Calculated properties

compound, space group, case, theory, remark, result, observed
Ag3Au, -, "(0001) thin film, about 10 Å thick, with In for the outermost Ag", GGA-PBE, -, work function 4.06 eV, -
Ga2BaH2, "P-3m1, trigonal", "C on the H site (C_H), 1 in 12", SevenNet-0 (machine-learned potential), -, substitution energy 3.53 eV, -
AlGa2As3(11-20) surface, "P3m1, trigonal", 4.1 Å film, GGA-PBEsol, -, ionization energy 5.40 eV, -
AlInSb2(11-20) surface, "R3m, rhombohedral", 9.0 Å film, HSE06@PBE, -, ionization energy 4.99 eV, -
theta-CuAl2(101) surface, -, 9.4 Å film, WC, doubtful: it includes the strain energy of another functional's geometry, surface energy 1.29 J/m2, -
Hf3ZrO8, Amm2, "neutral O vacancy (site 6 of 6), 24-atom cell, from the pure elements", SevenNet-l3i5 (machine-learned potential), -, formation energy 6.33 eV, -
Al4AsPS3, P-6m2, -, PET-OMAD-S (machine-learned potential), -, shear modulus (Hill average) 17.55 GPa; Young's modulus (Hill average) 49.10 GPa; elastic constant C11 157.0 GPa; elastic constant C12 79.71 GPa; elastic constant C13 32.20 GPa; elastic constant C33 136.8 GPa, -
HfY2O5, "Cmcm, orthorhombic", -, HSE06@PBE, -, theoretical band gap 5.84 eV, -
diantimony triselenide, "Pnma, orthorhombic", "two-dimensional (2D) nanosheet, 2 layers", LDA, -, theoretical smallest direct gap 0.803 eV, "bulk Sb2Se3 (orthorhombic, Pnma): smallest direct gap = 1.17 eV (298 K)"
SnPbS2, "P2_1/m, monoclinic", "two-dimensional (2D) nanosheet, 1 layer", rev-vdW-DF2, -, mean distance to the nearest neighbour 2.633 Å; height between the outermost atoms 2.890 Å; lattice constant a 4.141 Å; lattice constant b 4.209 Å, -
gallium monophosphide(11-20) surface, "R-3m, rhombohedral", 3.9 Å film, PBE+D3(BJ), -, electron affinity 4.33 eV, GaP (F-43m): electron affinity = 4 eV (300 K)
Ba3TiFe2O9, P-3m1, "neutral Fe vacancy (site 3 of 3), 30-atom cell", GGA-PBEsol, -, theoretical gap between filled and empty levels 0.000 eV, -
NiCo2Fe, "P4/mmm, tetragonal", -, EAM (force field), -, bulk modulus 161 GPa, -
CoIrRu, "P3m1, trigonal", -, LDA, -, formation energy 0.11 eV/atom, -
Ga3In4AlN8, "P-4, tetragonal", -, GGA-PBE, -, hole mass (harmonic mean over directions) 0.177 m_e; energy of mixing from In5Ga3N8 and Al5Ga3N8 in the P-4 structure 19.78 meV/atom, -
GeScSbS4, "F222, orthorhombic", -, GGA-PBEsol, -, lattice constant a 7.514 Å; lattice constant b 7.517 Å; lattice constant c 10.55 Å; density 4.098 g/cm³; mean distance to the nearest neighbour 2.603 Å; mean distance from Ge to its 6 nearest neighbours 2.686 Å, -
Ge7Si3, "Cm, monoclinic", "neutral Si vacancy (V_Si) (site 3 of 3), 30-atom cell", SCAN, -, theoretical gap between filled and empty levels 0.000 eV, -
Ge2SSe, Pmc21, "sheet, 4 layers", PBE+rVV10L, -, theoretical band gap 0.93 eV, "bulk Ge2SSe (alloy, Pnma): band gap = 1.28 eV (optical absorption)"
anatase hafnium(IV) oxide, -, "neutral O vacancy (V_O), 30-atom cell, O-rich", GGA-PBEsol, doubtful, formation energy 6.83 eV, -
Sn2TiHfS8, "P3m1, trigonal", "Ga on the Sn site (Ga_Sn) (site 1 of 2), 1 in 6", PBE+D3(BJ), doubtful, net spin moment of the cell 0.105 μB; largest spin moment on one atom 0.014 μB, -
BiSeI, Pnma, -, GGA-PBEsol, -, volume 32.0 Å³/atom, "volume = 32.34 Å³/atom (293 K, diffraction)"
SnGeSi4, "Imm2, orthorhombic", -, GGA-PBEsol, without LO-TO splitting, highest zone-center phonon frequency 489 cm-1, -
Ni2HfSi2(100) surface, "I4/mmm, tetragonal", 3.7 Å film, PET-OMat-S (machine-learned potential), -, surface energy 1.98 J/m2, -
SrEuO2, "P4/mmm, tetragonal", -, GGA-PBE, -, net magnetic moment 1.75 μB/atom, -